With r2SCAN, we obtain for LuCu2O4 (I41/a) a volume of 10.5 Å³ per atom.

Calculations on ZnLa2N2 (No. 139) with PET-MAD-S 1.6 (machine-learned potential) yield a volume of 17.7 Å³ per atom.

Calculations on Ti3Co2Ag3 (P-62m) with EAM (force field) yield a volume of 16.3 Å³ per atom.

Calculations on cubic perovskite CsYbCl3 (No. 221) with M06-SX yield a volume of 30.9 Å³ per atom.

With SevenNet-l3i5 (machine-learned potential), we obtain for SiSn (Fmmm) (+1.6% biaxial strain in the (010) plane) a volume of 29.4 Å³ per atom.

With r2SCAN, we obtain for CdHgZn6Se8 (No. 156) a volume of 24.2 Å³ per atom.

Calculations on W3Fe5 (P4/mmm) with r2SCAN yield a volume of 13.1 Å³ per atom.

With HSE06, we obtain for Zn5OSe4 (No. 119) a volume of 20.3 Å³ per atom.

With PBEsol, we obtain for ordered ZnSe0.6Te0.4 (No. 44) a volume of 24.5 Å³ per atom.

Calculations on Sr2MnO3 (Immm) with HSE06 yield a volume of 14.7 Å³ per atom.

With HSE06, we obtain for Zr3RuPt2 (No. 123) a volume of 18.2 Å³ per atom.

With rVV10, we obtain for indium monoxide (InO) (No. 139) a volume of 19.1 Å³ per atom.

Calculations on strontium metasilicate (SrSiO3) (No. 19) with r2SCAN yield a volume of 14.2 Å³ per atom. Experimentally, SrSiO3 (C2/c) has a volume of 14.87 Å³/atom (293 K, diffraction).

With PET-OMAD-S+D3(BJ) (machine-learned potential), we obtain for CsMgAgS2 (Cmme) (-1.5% biaxial strain in the (010) plane) a volume of 24.1 Å³ per atom.

With LDA, we obtain for cadmium(II) oxide (CdO) (No. 194) a volume of 14.8 Å³ per atom. Experiment gives CdO (Fm-3m) a volume of 12.95 Å³/atom (diffraction).

Calculations on In3AlP3As (No. 38) with r2SCAN+SOC yield a volume of 25.0 Å³ per atom.

Calculations on ordered InP0.6As0.4 (No. 160) with PBEsol yield a volume of 26.5 Å³ per atom.

Calculations on Zr4PtAg (No. 123) with rMS-RPBEl yield a volume of 20.7 Å³ per atom.

With TM, we obtain for Na2GeBr4 (Cmmm) a volume of 27.9 Å³ per atom.

With PET-OMat-S (machine-learned potential), we obtain for TiHf2 (No. 65) a volume of 20.6 Å³ per atom.

Calculations on aluminum (Al) (No. 189) with PET-OMAD-S (machine-learned potential) yield a volume of 16.5 Å³ per atom. When Al (Fm-3m) is measured, the volume is 16.60 Å³/atom (diffraction).

With HSE06, we obtain for V3Cr (No. 71) a volume of 12.5 Å³ per atom.

With LDA, we obtain for Pd2Ag2Zn (No. 139) a volume of 14.5 Å³ per atom.

With PET-OMAD-S+D3(BJ) (machine-learned potential), we obtain for Sc2GaAlN4 (No. 123) (at 4.5 GPa) a volume of 9.7 Å³ per atom.

With r2SCAN, we obtain for Ag2In (No. 63) ((001)-plane biaxial strain: -1.5%) a volume of 18.7 Å³ per atom.

Calculations on PNO (No. 145) with PBEsol yield a volume of 11.3 Å³ per atom.

With r2SCAN, we obtain for GeSn2 (P3m1) a volume of 31.2 Å³ per atom.

Calculations on GaAl4AsSb4 (No. 160) with HISS yield a volume of 27.7 Å³ per atom.

Calculations on boron nitride (BN) (No. 42) with r2SCAN+rVV10 yield a volume of 8.9 Å³ per atom. In the lab, BN (F-43m) shows a volume of 5.91 Å³/atom (diffraction).

With LDA, we obtain for Sr6Te2S3Se (No. 5) a volume of 29.3 Å³ per atom.

With mBEEF, we obtain for BaMg2P2O8 (No. 147) a volume of 15.3 Å³ per atom.

Calculations on Cs3KH4O4 (No. 1) with SevenNet-l3i5 (machine-learned potential) yield a volume of 19.2 Å³ per atom.